Calculated properties

Task: estimate the hybrid DFT (HSE06) result for a neutral native carbon interstitial in NbTaHf2C4 (space group R-3m, no. 166) (32-atom supercell, elemental reference states) (remark: doubtful: it includes the strain energy of another functional's geometry).
Answer: formation energy 4.63 eV

Q: What does DFT-PBEsol give for Sn2CuLa8 (space group P-1, no. 2)?
A: The bulk modulus K is 41 GPa.

Q: What does DFT (LDA) give for a (100) film of NbZr2 (around 8 Å in thickness)?
A: The E_vac − EF is 3.59 eV.

Task: estimate the HISS result for AlInS2(010) surface (space group Ima2, no. 46) (18.0 Å thick).
Answer: ionization energy 5.48 eV

Task: estimate the GAM result for Bi2Au3K2Fr (space group R-3m, no. 166).
Answer: V/N 37.7 Å^3/atom

Q: What does r²SCAN+rVV10 give for Mn4NbZr(10-10) surface (space group P-3m1, no. 164) (8.3 Å thick)?
A: The net magnetic moment μ is 1.92 μB per atom.

Q: What does r²SCAN+SOC give for the (110) surface of MgPtAs (space group F-43m) (12.8 Å film) (remark: doubtful: it includes the strain energy of another functional's geometry)?
A: The surface energy per unit area is 0.94 J/m2.

Task: estimate the HSE06+SOC result for boron substituting for gallium in wurtzite gallium monophosphide (space group P63mc, no. 186) (1 in every 18 substituted).
Answer: calculated largest eigenvalue gap in the neighborhood of the Fermi level 2.116 eV and calculated HOMO-LUMO gap 2.116 eV
As measured, GaP (wurtzite, P63mc) has a band gap of 2.13 eV (nanostructure, 4 K).